Compound & Space group & Case & Functional & Remark & Result & experiment \\
\hline
trigonal ordered Sn$_{0.4375}$Si$_{0.5625}$ & P3m1, trigonal & - & r2SCAN & - & density 4.284 g/cm³; mean distance to the nearest neighbour 2.526 Å; lattice constant a 3.819 Å; lattice constant c 33.25 Å; mean distance from the Sn site to its 4 nearest neighbours 3.063 Å & - \\
Pb2CrN2 & I4/mmm & - & rev-vdW-DF2 & - & density 8.446 g/cm³; mean distance to the nearest neighbour 2.096 Å; lattice constant a 3.572 Å; lattice constant c 15.24 Å; mean distance from the Cr site to its 2 nearest neighbours 1.781 Å & - \\
KAu3O2 & P-3m1 & - & PBE & doubtful & density 7.254 g/cm³ & - \\
high-temperature hexagonal CsCuCl$_3$ & - & - & PBE & - & density 3.566 g/cm³; mean distance to the nearest neighbour 2.701 Å; lattice constant a 7.343 Å; lattice constant c 6.038 Å; mean distance from the Cu site to its 6 nearest neighbours 2.457 Å & a = 7.212, c = 6.141 Å (α, single crystal, 430 K, X-ray diffraction) \\
hexagonal TaCo & P$\bar{6}$m2, hexagonal & - & PBEsol & - & density 14.11 g/cm³; mean distance to the nearest neighbour 2.617 Å; lattice constant a 2.822 Å; lattice constant c 4.095 Å; mean distance from the Ta site to its 6 nearest neighbours 2.617 Å & - \\
SnGe3O8 & R-3 & - & PBEsol & - & density 6.902 g/cm³; mean distance to the nearest neighbour 1.910 Å; lattice constant a 6.979 Å; lattice constant c 7.950 Å; mean distance from the Ge site to its 6 nearest neighbours 1.926 Å & - \\
monoclinic LuScMn$_4$O$_8$ & C2/m, monoclinic & - & PBEsol & not the ground state & density 5.668 g/cm³; mean distance to the nearest neighbour 1.985 Å; lattice constant a 16.45 Å; lattice constant b 3.434 Å; lattice constant c 5.930 Å; β of the conventional cell 96.97 ° & - \\
Cd2Si2As3I3 & Cm & - & rev-vdW-DF2 & - & density 5.482 g/cm³; mean distance to the nearest neighbour 2.683 Å; lattice constant a 20.94 Å; lattice constant b 3.833 Å; lattice constant c 6.799 Å; β of the conventional cell 100.3 ° & - \\
perovskite CdCsF3 & - & - & PBEsol & - & density 5.641 g/cm³; mean distance to the nearest neighbour 2.417 Å; lattice constant a 4.465 Å; mean distance from the Cd site to its 6 nearest neighbours 2.232 Å & density = 5.639 g/cm³ (perovskite (cubic), 298 K, X-ray), a = 4.465 Å (295 K, X-ray diffraction) \\
orthorhombic ScFePd & Imma, orthorhombic & - & PBE & - & density 7.112 g/cm³; mean distance to the nearest neighbour 2.653 Å; lattice constant a 4.897 Å; lattice constant b 5.354 Å; lattice constant c 7.382 Å; mean distance from the Fe site to its 6 nearest neighbours 2.541 Å & - \\
RuCoPdSi6 & P3m1 & - & PBE & - & density 5.461 g/cm³; mean distance to the nearest neighbour 2.367 Å; lattice constant a 3.825 Å; lattice constant c 10.44 Å; mean distance from the Pd site to its 8 nearest neighbours 2.531 Å & - \\
monoclinic CGeSi$_{10}$ & Cm, monoclinic & - & r2SCAN & - & density 2.735 g/cm³; mean distance to the nearest neighbour 2.214 Å; lattice constant a 13.93 Å; lattice constant b 3.711 Å; lattice constant c 8.940 Å; β of the conventional cell 106.3 ° & - \\
SnPF & P-6m2 & - & PBEsol & - & density 5.845 g/cm³; mean distance to the nearest neighbour 2.576 Å; lattice constant a 4.191 Å; lattice constant c 3.150 Å; mean distance from the P site to its 14 nearest neighbours 2.925 Å & - \\
tetragonal ordered Cd$_{0.2}$Hg$_{0.8}$Se & I$\bar{4}$m2, tetragonal & - & PBEsol & - & density 7.534 g/cm³; mean distance to the nearest neighbour 2.654 Å; lattice constant a 4.346 Å; lattice constant c 30.56 Å; mean distance from the Hg site to its 4 nearest neighbours 2.660 Å & - \\
hexagonal Gd$_2$Au$_2$GaSb & P$\bar{6}$m2, hexagonal & - & PBEsol & - & density 11.13 g/cm³; mean distance to the nearest neighbour 2.792 Å; lattice constant a 4.532 Å; lattice constant c 7.551 Å; mean distance from the Sb site to its 3 nearest neighbours 2.616 Å & - \\
tetragonal CdCu$_3$S$_4$ & P4mm, tetragonal & - & rev-vdW-DF2 & - & density 4.686 g/cm³; mean distance to the nearest neighbour 2.352 Å; lattice constant a 6.406 Å; lattice constant c 3.725 Å; mean distance from the Cu site to its 4 nearest neighbours 2.294 Å & - \\
monoclinic TaVS$_5$ & Pm, monoclinic & external pressure of 3 GPa & PBE & - & density 4.621 g/cm³; mean distance to the nearest neighbour 2.291 Å; shortest distance from Ta to its first shell of neighbours 2.347 Å; longest distance from Ta to its first shell of neighbours 2.698 Å; change in volume -9.851 % & - \\
tetragonal Fe$_2$PtCo & I4/mmm, tetragonal & - & PBEsol & - & density 12.51 g/cm³; mean distance to the nearest neighbour 2.577 Å; lattice constant a 3.656 Å; lattice constant c 7.262 Å; mean distance from the Co site to its 12 nearest neighbours 2.580 Å & - \\
trigonal ordered Rb$_{0.5}$Li$_{1.5}$O & P$\bar{3}$m1, trigonal & - & PBE & - & density 1.826 g/cm³; mean distance to the nearest neighbour 2.046 Å; lattice constant a 5.290 Å; lattice constant c 5.190 Å; mean distance from the Li site to its 2 nearest neighbours 1.753 Å & - \\
wurtzite GaSb & - & - & PBE & - & density 5.304 g/cm³; mean distance to the nearest neighbour 2.687 Å; lattice constant a 4.379 Å; lattice constant c 7.220 Å; mean distance from the Sb site to its 4 nearest neighbours 2.690 Å & GaSb (cubic, F-43m): density = 5.61 g/cm³ \\
tetragonal LaPb$_2$NbO$_6$ & P4/mmm, tetragonal & - & r2SCAN & doubtful & density 7.600 g/cm³ & - \\
wurtzite InSb & - & - & PBEsol & - & density 5.672 g/cm³; mean distance to the nearest neighbour 2.821 Å; lattice constant a 4.598 Å; lattice constant c 7.567 Å; mean distance from the Sb site to its 4 nearest neighbours 2.823 Å & InSb (P63mc): a = 4.571, c = 7.522 Å (nanostructure, X-ray diffraction); InSb (zinc blende, F-43m): density = 5.789 g/cm³ \\
Co2CrSi & Fm-3m & - & LDA & - & density 7.811 g/cm³; mean distance to the nearest neighbour 2.391 Å; lattice constant a 5.521 Å; mean distance from the Cr site to its 8 nearest neighbours 2.391 Å & - \\
WCu & P4/nmm & - & PBE & - & density 14.27 g/cm³; mean distance to the nearest neighbour 2.599 Å; lattice constant a 3.212 Å; lattice constant c 5.580 Å; mean distance from the W site to its 14 nearest neighbours 2.855 Å & - \\